DFT results

* Na2YBiTe4 (P2/m, No. 10), (100) in-plane biaxial strain of +2%: DFT (PBEsol) (remark: without LO-TO splitting) highest zone-center phonon frequency 167 cm⁻¹
* MgS (P63mc, No. 186): r2SCAN meta-GGA density 2.072 g/cm³, mean distance to the nearest neighbour 2.447 Å, lattice constant a 4.004 Å, lattice constant c 19.51 Å, shortest distance from Mg to another atom 2.444 Å [expt.: MgS (NaCl type, Fm-3m): density 2.66 g/cm³]
* Ta4C2PS (P-6m2): HSEsol density of states within about 0.2 eV of the Fermi level 0.280 states/eV per atom
* laitakarite (Bi4Se2S): GFN1-xTB (tight binding) bulk modulus 80 GPa
* In2Al3P4Sb (R3m): DFT-LDA (remark: doubtful) mean electron effective mass 0.36 electron masses
* CaMg2SbAs (P3m1, No. 156): PET-OMAD-S (machine-learned potential) bulk modulus 45 GPa
* Ru6GeSi2 (P-62m): optB86b-vdW+SOC density of states within about 0.2 eV of the Fermi level 0.901 states/eV per atom
* Na2TiTeO6 (R3): G0W0+BSE binding energy of the lowest direct exciton 0.990 eV, energy of the lowest bright exciton 4.668 eV, refractive index at 589 nm with excitons 1.929
* Al6P3SbAs2 (Cm, No. 8): r2SCAN meta-GGA (remark: without LO-TO splitting) highest zone-center phonon frequency 436 cm⁻¹
* rock-salt ZrC (Fm-3m, No. 225): WC volume 12.8 Å³ per atom [expt.: volume 12.98 Å³/atom (298 K, diffraction)]
* YCu3Sb2 (P-3m1, No. 164): DFT (PBEsol) volume 18.4 Å³ per atom
* Cd3In2GaBi3S3 (Cm, No. 8), fixed Cd3In2GaSb3S3 cell: HSE06 hybrid DFT density of states within about 0.4 eV of the Fermi level 0.044 states/eV per atom